Within RPBE, LaScAl2O6 (P4/mmm) is found to have a computed smallest direct gap of 2.457 eV.
LiAgTa2O6 (#146) (biaxial ε_∥ = -1%, (0001) plane) was studied in GGA-PBE, where its electron effective mass equals 0.88 electron masses.
calcite-type GaBO3 (#167) was studied in r2SCAN+rVV10, where its volume equals 9 Å³ per atom. As measured, it has a volume of 8.53 Å³/atom (100 K, diffraction).
LuBiAl2O6 (#155) was studied in RPBE, where its hole mass (harmonic mean over directions) equals 1.249 m_e.